{"formula": "rock-salt lead sulfide (001) surface", "case": "t_film = 14.6 Å", "xc": "HSE06@PBE", "valence band maximum below the vacuum level [eV]": 4.4, "experimental value": "PbS (Fm-3m): ionisation energy 5 eV (photoemission threshold)"}
{"formula": "rock-salt CdS", "sg": "Fm-3m", "xc": "DFT-PBE", "volume per atom [A^3/atom]": 21, "experimental value": "CdS (F-43m): volume 24.81 Å³/atom (diffraction)"}
{"formula": "LiBaF3", "sg": "Pm-3m", "xc": "DFT-PBEsol", "lattice parameter along the a axis [Å]": 3.955, "experimental value": "a = 3.996 Å (inverse cubic perovskite, X-ray powder diffraction)"}
{"formula": "ScTiN2 (010) surface", "sg": "Pmmn, No. 59", "case": "t_film = 8.8 Å", "xc": "DFT-PBE", "average distance from each atom to its closest neighbor [Å]": 2.104, "film thickness t from the outermost nuclear positions [Å]": 6.609, "shortest interatomic distance [Å]": 1.970}
{"formula": "tantalum disulfide", "case": "I(S) defect in a sheet, 1 out of 24", "xc": "DFT-r2SCAN", "N(E) within ~0.4 eV of E_F [states/eV per atom]": 0.491}
{"formula": "YAl3N4", "sg": "C2/m", "case": "(100) surface, 4.9 Å film", "xc": "DFT-PBE", "average distance from each atom to its closest neighbor [Å]": 1.893, "film thickness t from the outermost nuclear positions [Å]": 4.030, "shortest interatomic distance [Å]": 1.794}
{"formula": "GeBiTe2 (110) surface", "sg": "P2/m, No. 10", "case": "t_film = 6.2 Å", "xc": "DFT-PBE", "remark": "doubtful: it includes the strain energy of another functional's geometry", "surface energy σ [J/m²]": 0.1}
{"formula": "Ge3Si3N8", "sg": "P-6, No. 174", "case": "O(N) defect (next to 3 Si), 1 out of 16", "xc": "DFT-PBE", "remark": "doubtful", "net spin magnetisation per cell [μ_B]": 0.496, "maximum site-projected spin moment [μ_B]": 0.017}
{"formula": "Ti2SiGe", "case": "thin film exposing the (100) face, film thickness ~7 Å, plane indexed on the ordered lattice, Pt replacing the outermost Ti atoms", "xc": "DFT (LDA)", "N(E) within ~0.2 eV of E_F [states/eV per atom]": 0.718}
{"formula": "chalcopyrite CdSnAs2", "sg": "I-42d", "case": "(110) surface, 6.5 Å film", "xc": "PBE+D3", "valence band maximum below the vacuum level [eV]": 4.9}
{"formula": "Hf3ZrCN3", "sg": "R3m", "case": "(11-20) surface, 4.9 Å film", "xc": "PET-OMAD-S (machine-learned potential)", "surface energy σ [J/m²]": 3.2}
{"formula": "MoCu2Al", "sg": "P4/mmm, No. 123", "xc": "DFT (LDA)", "N(E) within ~0.2 eV of E_F [states/eV per atom]": 0.310, "average Fermi velocity [10⁵ m/s]": 6.207}
{"formula": "In3GaTe2Se2", "sg": "Cm, No. 8", "xc": "PBE+D3(BJ)", "lattice parameter along the a axis [Å]": 17.34, "lattice parameter b [Å]": 4.108, "lattice parameter c [Å]": 7.132, "density [g cm⁻³]": 5.484, "average distance from each atom to its closest neighbor [Å]": 2.656, "cell angle beta (conventional cell) [deg]": 99.45}
{"formula": "SnSi2Ge3", "sg": "P3m1, No. 156", "case": "neutral H(i) defect, periodic cell with 48 atoms", "xc": "DFT-PBEsol", "calculated highest occupied to lowest unoccupied eigenvalue gap [eV]": 0.000}
{"formula": "TiVSi4 (010) surface", "sg": "Amm2, No. 38", "case": "t_film = 5.2 Å", "xc": "DFT-PBEsol", "WF [eV]": 4.6}
{"formula": "NbV4Si3", "sg": "I4/mcm, No. 140", "xc": "DFT-PBEsol", "N(E) within ~0.4 eV of E_F [states/eV per atom]": 0.745}